Calculated properties

compound	space group	case	theory	remark	V/N [Å3/atom]	experimental value
Cd2ZnSeSTe	C2	-	HSE	-	27.7	-
Ba2CaSnSe3S	Pm	-	HSE	-	30.8	-
Mo2VN3	Amm2	-	r²SCAN	-	9.6	-
YSc2In2N5	R-3m	-0.75% biaxial strain in the (0001) plane	r²SCAN	-	12.4	-
BaSrCa2Ni4Si4	I4mm	-	HSE	-	22.5	-
lithium tetraiodoaluminate	I-4	-	HSE	-	43.6	-
zinc-blende cadmium sulfide	-	-1% uniaxial strain along [110]	r²SCAN	-	25.4	unstrained CdS (F-43m): volume = 24.81 Å³/atom (diffraction)
Ac2NOCl	P3m1	-	r²SCAN	-	23.4	-
Co2SbAsS2	P21	-	PET-OMat-S+D3(BJ) (machine-learned potential)	-	15.0	-
β-cristobalite silica	I-42d	+1.5% biaxial strain in the (110) plane	non-SCC DFTB (tight binding)	-	14.4	unstrained SiO2 (P3121): volume = 12.58 Å³/atom (diffraction)
V4Mo	R-3m	at 4 GPa	GGA-PBEsol	-	13.1	-
CuPS4	P-1	-	LDA	-	21.3	-
Ga5N3O3	Pmm2	-	MACE-MPA-0 (machine-learned potential)	-	12.8	-
InGaAlAs3	P3m1	+3% uniaxial strain along [0001]	GGA-PBEsol	-	25.0	-
Ti4CoP	I422	-	HSE	-	14.3	-
ordered NbW0.5Mo0.5C2	Cm	-	rev-vdW-DF2	-	11.0	-
cadmium metastannate	P21/m	-1.5% uniaxial strain along [010]	r2SCAN-L	-	15.1	-
Ga4BP4Sb	R3m	at 6 GPa	GGA-PBEsol	-	18.5	-
RbK2LaBr6	R3	-	r²SCAN	-	41.8	-
In2GaF5	I4mm	+2% uniaxial strain along [110]	LDA	-	17.6	-
CrNi4	I4/m	-	r²SCAN	doubtful: a missing or small moment may come from starting with too little spin, or none	10.5	-
ordered BeSn0.5Si0.5P2	I-4	+1% biaxial strain in the (001) plane	vdW-DF3-opt1	-	18.4	-
IrNiCuAl3	P4mm	-	LDA	-	12.3	-
ordered Sn0.25Si0.75O2	Pmmm	-	MS-B86bl	-	9.1	-